Formula & Space group & System & Functional & Remark & Result & expt. \\
\hline
Cd24Zn7RuO32 & Cm, monoclinic & - & DFT (r2SCAN) & - & shear modulus 20 GPa; Young's modulus 57 GPa & - \\
Hf3OsCu2 (10-12) surface & P-3m1, trigonal & - & DFT (PBEsol) & - & work function 4.14 eV & - \\
6H-BaFeO3 & - & - & r²SCAN+rVV10 & the magnetic order is undecided & largest atomic moment 3.63 μB; magnetisation 0.63 T; size of the spin polarisation at Fermi level 100 %; lead of parallel spins over the best other order 4 meV per magnetic atom & BaFeO3 (cubic perovskite, Pm-3m): saturation moment per atom 0.7 μB (powder, in a saturating field, magnetisation) \\
Ag2GaAlO4 & P2/c & (12-3) surface & DFT (r2SCAN) & - & surface energy 1.16 J/m2 & - \\
Ni2Te4I & C2/m, monoclinic & - & r²SCAN+rVV10 & - & volume 26.1 Å³/atom & - \\
ScPtCu2 & P4/mmm, tetragonal & - & DFT (r2SCAN) & - & formation energy -0.51 eV/atom & - \\
Ca3Ti8SnF40 & Cm & - & PBE0 & - & theoretical band gap 4.88 eV & - \\
Rb2Sc2B2TeO10 & P21/c, monoclinic & - & HSE06 with spin-orbit coupling & - & band gap with spin-orbit coupling in HSE06 4.97 eV; spin splitting at the valence edge in HSE06 0.000 meV; linear coefficient of the valence edge's spin splitting in HSE06 0.00 eV Å; share of Rashba's pattern in the valence edge's spins in HSE06 0.00 %; spin splitting at the conduction edge in HSE06 0.000 meV; linear coefficient of the conduction edge's spin splitting in HSE06 0.00 eV Å & - \\
UNi4Pt (111) surface & F-43m, cubic & - & DFT (r2SCAN) & - & adsorption energy of whole H2O in r2SCAN -0.76 eV & - \\
Ti6ON2 & P-31m & - & DFT (r2SCAN) & - & shear modulus 103 GPa; Young's modulus 262 GPa & - \\
BiSc6S4 (130) surface & Cmcm, orthorhombic & - & r²SCAN+rVV10 & - & surface energy 0.87 J/m2 & - \\
Zn8In8Al7BO32 & Fmm2, orthorhombic & - & r²SCANh & - & theoretical band gap 3.15 eV & - \\
half-Heusler YPdSb & - & - & hybrid DFT (HSE06) & - & theoretical least direct gap 1.32 eV; theoretical band gap with spin-orbit coupling 0.33 eV & - \\
Cu2MgIn2S5 & I-42d, tetragonal & elements: metals & DFT (r2SCAN) & - & energy of the cheapest swap of two unlike atoms 0.31 eV & - \\
SrZnAsF & P4/nmm & - & DFT (r2SCAN) & - & density 5.35 g/cm³; energy above competing phases -18 meV/atom; cohesive energy 3.87 eV/atom & - \\
hexagonal La2O3 & P-3m1 & interstitial Fe & r²SCAN, against HSE06's band edges & - & defect's donor level, below the conduction-band bottom 1.13 eV; defect's deepest level, from the nearer band edge 2.57 eV & - \\